First-principles data

When Be$_3$HgS$_4$ (beryllium mercury sulfide) (P-43m) is calculated with PET-OMAD-S (machine-learned potential), the mean phonon thermal conductivity κ$_{ph}$ at a temperature of 300 K is 10.36 W m-1 K-1 and the average κ$_L$ at 300 K (isotopically pure) is 10.53 W m-1 K-1.

When wurtzite MgO (P63mc) is calculated with PET-MAD-S 1.6 (machine-learned potential), the mean phonon thermal conductivity κ$_{ph}$ at a temperature of 300 K is 99.44 W m-1 K-1, the lattice thermal conductivity κ$_⊥$ (normal to c) at 300 K is 91.91 W m-1 K-1, the c-axis phonon thermal conductivity κ$_{ph}$ at T = 300 K is 114.5 W m-1 K-1 and the average κ$_L$ at 300 K (isotopically pure) is 109.8 W m-1 K-1. In experiments on MgO (Fm-3m), the thermal conductivity is 37.7 W/(m K) (298 K) and the thermal conductivity is 38 W/(m K) (ceramic, 298 K).

We ran DFT-r2SCAN on LiBeBi intermetallic (P6$_3$mc) (remark: doubtful: two programs disagree under PBEsol) and found that its mean phonon thermal conductivity κ$_{ph}$ at a temperature of 300 K is 6.630 W m-1 K-1, its c-axis phonon thermal conductivity κ$_{ph}$ at T = 300 K is 8.464 W m-1 K-1 and its average κ$_L$ at 300 K (isotopically pure) is 6.644 W m-1 K-1.

We ran PET-OMAD-S (machine-learned potential) on ordered Ga$_{0.5}$Al$_{0.5}$N (R-3m) (at 4.5 GPa) and found that its mean phonon thermal conductivity κ$_{ph}$ at a temperature of 300 K is 20.17 W m-1 K-1, its lattice thermal conductivity κ$_⊥$ (normal to c) at 300 K is 20.88 W m-1 K-1, its c-axis phonon thermal conductivity κ$_{ph}$ at T = 300 K is 18.74 W m-1 K-1 and its average κ$_L$ at 300 K (isotopically pure) is 20.31 W m-1 K-1.

When HfGeSi2O8 (Immm) is calculated with DFT-r2SCAN (remark: doubtful), the mean phonon thermal conductivity κ$_{ph}$ at a temperature of 300 K is 8.720 W m-1 K-1 and the average κ$_L$ at 300 K (isotopically pure) is 8.803 W m-1 K-1.

We ran PET-MAD-S 1.6+D3(BJ) (machine-learned potential) on ordered Mg$_{0.6}$Zn$_{0.4}$O (I4/mmm) and found that its mean phonon thermal conductivity κ$_{ph}$ at a temperature of 300 K is 16.07 W m-1 K-1, its lattice thermal conductivity κ$_⊥$ (normal to c) at 300 K is 18.60 W m-1 K-1 and its average κ$_L$ at 300 K (isotopically pure) is 16.54 W m-1 K-1.

When CaCd3F8 (Pm-3m) is calculated with DFT-r2SCAN (remark: doubtful: two programs disagree under PBEsol), the mean phonon thermal conductivity κ$_{ph}$ at a temperature of 300 K is 3.801 W m-1 K-1 and the average κ$_L$ at 300 K (isotopically pure) is 3.810 W m-1 K-1.

When gallium(III) telluride (Imm2) is calculated with DFT-PBEsol (remark: doubtful: two programs disagree under PBEsol), the mean phonon thermal conductivity κ$_{ph}$ at a temperature of 300 K is 2.561 W m-1 K-1 and the average κ$_L$ at 300 K (isotopically pure) is 2.606 W m-1 K-1. Experiment gives Ga2Te3 (F-43m) a thermal conductivity of 1.3 W/(m K).

We ran PET-MAD-S 1.6 (machine-learned potential) on lithium oxide (Fm-3m) (uniaxially strained by -0.5% along [001]) and found that its mean phonon thermal conductivity κ$_{ph}$ at a temperature of 300 K is 28.35 W m-1 K-1, its lattice thermal conductivity κ$_⊥$ (normal to c) at 300 K is 27.91 W m-1 K-1, its c-axis phonon thermal conductivity κ$_{ph}$ at T = 300 K is 29.22 W m-1 K-1 and its average κ$_L$ at 300 K (isotopically pure) is 29.84 W m-1 K-1.

When sphalerite (zinc sulfide) (under biaxial strain of -3% in the (111) plane) is calculated with PET-MAD-S 1.6 (machine-learned potential), the mean phonon thermal conductivity κ$_{ph}$ at a temperature of 300 K is 46.78 W m-1 K-1, the lattice thermal conductivity κ$_⊥$ (normal to c) at 300 K is 43.00 W m-1 K-1, the c-axis phonon thermal conductivity κ$_{ph}$ at T = 300 K is 54.35 W m-1 K-1 and the average κ$_L$ at 300 K (isotopically pure) is 56.01 W m-1 K-1. In experiments on unstrained ZnS (F-43m), the thermal conductivity is 27 W/(m K) (m-ZnS grade). In experiments on unstrained ZnS (zincblende, F-43m), the thermal conductivity is 26.4 W/(m K) (273 K, natural mineral).

When scheelite-type barium molybdate is calculated with DFT-PBEsol, the mean phonon thermal conductivity κ$_{ph}$ at a temperature of 300 K is 2.294 W m-1 K-1, the lattice thermal conductivity κ$_⊥$ (normal to c) at 300 K is 2.415 W m-1 K-1, the c-axis phonon thermal conductivity κ$_{ph}$ at T = 300 K is 2.053 W m-1 K-1 and the average κ$_L$ at 300 K (isotopically pure) is 2.309 W m-1 K-1.

We ran PET-OMAD-S (machine-learned potential) on CdMgSSe (R3m) (under biaxial strain of -1.5% in the (0001) plane) and found that its mean phonon thermal conductivity κ$_{ph}$ at a temperature of 300 K is 7.140 W m-1 K-1, its lattice thermal conductivity κ$_⊥$ (normal to c) at 300 K is 7.725 W m-1 K-1, its c-axis phonon thermal conductivity κ$_{ph}$ at T = 300 K is 5.970 W m-1 K-1 and its average κ$_L$ at 300 K (isotopically pure) is 7.322 W m-1 K-1.

We ran PET-OMat-S (machine-learned potential) on Cd$_2$MgSe$_2$Te (Cmc2$_1$) and found that its mean phonon thermal conductivity κ$_{ph}$ at a temperature of 300 K is 2.728 W m-1 K-1 and its average κ$_L$ at 300 K (isotopically pure) is 2.778 W m-1 K-1.

When LiSrAs (lithium strontium arsenide) (P-6m2) is calculated with PET-OMat-S (machine-learned potential) (remark: doubtful), the mean phonon thermal conductivity κ$_{ph}$ at a temperature of 300 K is 3.105 W m-1 K-1, the lattice thermal conductivity κ$_⊥$ (normal to c) at 300 K is 3.104 W m-1 K-1, the c-axis phonon thermal conductivity κ$_{ph}$ at T = 300 K is 3.106 W m-1 K-1 and the average κ$_L$ at 300 K (isotopically pure) is 3.119 W m-1 K-1.

When MgZn3O4 (Pmm2) is calculated with PET-OMat-S (machine-learned potential), the mean phonon thermal conductivity κ$_{ph}$ at a temperature of 300 K is 29.33 W m-1 K-1 and the average κ$_L$ at 300 K (isotopically pure) is 31.26 W m-1 K-1.

We ran PET-MAD-S 1.6 (machine-learned potential) on ordered In$_{0.5}$Ga$_{0.5}$N (Pmc2$_1$) and found that its mean phonon thermal conductivity κ$_{ph}$ at a temperature of 300 K is 67.77 W m-1 K-1 and its average κ$_L$ at 300 K (isotopically pure) is 70.80 W m-1 K-1.

When LaYV$_2$O$_8$ (lanthanum yttrium vanadium oxide) (I-4m2) is calculated with DFT-PBEsol, the mean phonon thermal conductivity κ$_{ph}$ at a temperature of 300 K is 5.648 W m-1 K-1, the lattice thermal conductivity κ$_⊥$ (normal to c) at 300 K is 5.154 W m-1 K-1, the c-axis phonon thermal conductivity κ$_{ph}$ at T = 300 K is 6.638 W m-1 K-1, the average κ$_L$ at 300 K (isotopically pure) is 5.652 W m-1 K-1, the ⟨ε$_∞$⟩ is 4.308 and the mean long-wavelength refractive index is 2.075.

We ran PET-OMat-S+D3(BJ) (machine-learned potential) on magnesium metasilicate post-perovskite (Cmcm) (uniaxially strained by +1% along [010]) and found that its mean phonon thermal conductivity κ$_{ph}$ at a temperature of 300 K is 16.97 W m-1 K-1 and its average κ$_L$ at 300 K (isotopically pure) is 17.25 W m-1 K-1. Experiment gives unstrained MgSiO3 (enstatite, Pbca) a thermal conductivity of 4.34 W/(m K) (293 K).

We ran PET-OMat-S (machine-learned potential) on Cd3HgTe4 (P-43m) and found that its mean phonon thermal conductivity κ$_{ph}$ at a temperature of 300 K is 1.931 W m-1 K-1 and its average κ$_L$ at 300 K (isotopically pure) is 1.940 W m-1 K-1.

We ran DFT-r2SCAN on BaOSeZn (Cmcm) and found that its mean phonon thermal conductivity κ$_{ph}$ at a temperature of 300 K is 2.233 W m-1 K-1 and its average κ$_L$ at 300 K (isotopically pure) is 2.252 W m-1 K-1.

We ran DFT-r2SCAN on c-boron nitride and found that its mean phonon thermal conductivity κ$_{ph}$ at a temperature of 300 K is 819.3 W m-1 K-1 and its average κ$_L$ at 300 K (isotopically pure) is 1820 W m-1 K-1. As measured, BN (F-43m) has a thermal conductivity of 6 W/(cm K) (cubic, polycrystal).

When wurtzite ZnSe (P63mc) is calculated with DFT-r2SCAN, the mean phonon thermal conductivity κ$_{ph}$ at a temperature of 300 K is 17.62 W m-1 K-1, the lattice thermal conductivity κ$_⊥$ (normal to c) at 300 K is 17.21 W m-1 K-1, the c-axis phonon thermal conductivity κ$_{ph}$ at T = 300 K is 18.42 W m-1 K-1 and the average κ$_L$ at 300 K (isotopically pure) is 18.65 W m-1 K-1. Experimentally, ZnSe (F-43m) has a thermal conductivity of 18 W/(m K) (300 K, CVD material). Experimentally, ZnSe (cubic, F-43m) has a thermal conductivity of 18 W/(m K) (single crystal).

We ran DFT-r2SCAN on ordered Sr$_{0.5}$Ca$_{0.5}$O (P4/nmm) ((4,4) superlattice) and found that its mean phonon thermal conductivity κ$_{ph}$ at a temperature of 300 K is 7.261 W m-1 K-1, its lattice thermal conductivity κ$_⊥$ (normal to c) at 300 K is 7.804 W m-1 K-1, its c-axis phonon thermal conductivity κ$_{ph}$ at T = 300 K is 6.176 W m-1 K-1 and its average κ$_L$ at 300 K (isotopically pure) is 7.294 W m-1 K-1.

We ran DFT-r2SCAN on LiBa2CuAs2 (P-6m2) (remark: doubtful: two programs disagree under PBEsol) and found that its mean phonon thermal conductivity κ$_{ph}$ at a temperature of 300 K is 1.835 W m-1 K-1, its lattice thermal conductivity κ$_⊥$ (normal to c) at 300 K is 1.767 W m-1 K-1, its c-axis phonon thermal conductivity κ$_{ph}$ at T = 300 K is 1.970 W m-1 K-1 and its average κ$_L$ at 300 K (isotopically pure) is 1.858 W m-1 K-1.

We ran DFT-r2SCAN on BaCa$_2$Mg$_6$Sb$_6$ (barium calcium magnesium antimonide) (P-31m) and found that its mean phonon thermal conductivity κ$_{ph}$ at a temperature of 300 K is 3.683 W m-1 K-1, its lattice thermal conductivity κ$_⊥$ (normal to c) at 300 K is 3.854 W m-1 K-1, its c-axis phonon thermal conductivity κ$_{ph}$ at T = 300 K is 3.340 W m-1 K-1 and its average κ$_L$ at 300 K (isotopically pure) is 3.718 W m-1 K-1.

When KMg$_4$As$_3$ (potassium magnesium arsenide) (P4/mmm) is calculated with PET-MAD-S 1.6+D3(BJ) (machine-learned potential) (remark: doubtful), the mean phonon thermal conductivity κ$_{ph}$ at a temperature of 300 K is 2.819 W m-1 K-1, the lattice thermal conductivity κ$_⊥$ (normal to c) at 300 K is 3.811 W m-1 K-1, the c-axis phonon thermal conductivity κ$_{ph}$ at T = 300 K is 0.835 W m-1 K-1 and the average κ$_L$ at 300 K (isotopically pure) is 2.895 W m-1 K-1.

We ran DFT-r2SCAN on cubic SrF2 (Fm-3m) (started as Pnma) (remark: doubtful: a label or description may not fit the structure that was computed) and found that its mean phonon thermal conductivity κ$_{ph}$ at a temperature of 300 K is 10.11 W m-1 K-1 and its average κ$_L$ at 300 K (isotopically pure) is 10.13 W m-1 K-1. Experiment gives SrF2 (Fm-3m) a thermal conductivity of 8 W/(m K) (295 K).

We ran PET-OMat-S (machine-learned potential) on B3As2Sb (Imm2) (+2.4% biaxial strain in the (010) plane) and found that its mean phonon thermal conductivity κ$_{ph}$ at a temperature of 300 K is 195.0 W m-1 K-1 and its average κ$_L$ at 300 K (isotopically pure) is 228.7 W m-1 K-1.

We ran PET-MAD-S 1.6 (machine-learned potential) on ordered CdS$_{0.75}$Se$_{0.25}$ (P3m1) and found that its mean phonon thermal conductivity κ$_{ph}$ at a temperature of 300 K is 5.873 W m-1 K-1, its lattice thermal conductivity κ$_⊥$ (normal to c) at 300 K is 6.803 W m-1 K-1, its c-axis phonon thermal conductivity κ$_{ph}$ at T = 300 K is 4.012 W m-1 K-1 and its average κ$_L$ at 300 K (isotopically pure) is 6.046 W m-1 K-1.

We ran PET-OMat-S+D3(BJ) (machine-learned potential) on Al$_3$AsP$_2$ (P-4m2) (at 4 GPa) and found that its mean phonon thermal conductivity κ$_{ph}$ at a temperature of 300 K is 32.53 W m-1 K-1, its lattice thermal conductivity κ$_⊥$ (normal to c) at 300 K is 37.52 W m-1 K-1, its c-axis phonon thermal conductivity κ$_{ph}$ at T = 300 K is 22.53 W m-1 K-1 and its average κ$_L$ at 300 K (isotopically pure) is 32.53 W m-1 K-1.

When Ca3BN3 (P4/mmm) is calculated with PET-MAD-S 1.6 (machine-learned potential), the mean phonon thermal conductivity κ$_{ph}$ at a temperature of 300 K is 10.39 W m-1 K-1, the lattice thermal conductivity κ$_⊥$ (normal to c) at 300 K is 12.94 W m-1 K-1, the c-axis phonon thermal conductivity κ$_{ph}$ at T = 300 K is 5.302 W m-1 K-1 and the average κ$_L$ at 300 K (isotopically pure) is 10.68 W m-1 K-1.

We ran DFT-PBEsol on PbSi$_7$ (lead silicide) (P3m1) (remark: doubtful: two programs disagree under PBEsol; metallic, and in good metals electrons carry most of the heat; the lattice part leaves out scattering by electrons, so may be too high) and found that its mean phonon thermal conductivity κ$_{ph}$ at a temperature of 300 K is 13.84 W m-1 K-1, its lattice thermal conductivity κ$_⊥$ (normal to c) at 300 K is 19.69 W m-1 K-1 and its average κ$_L$ at 300 K (isotopically pure) is 14.31 W m-1 K-1.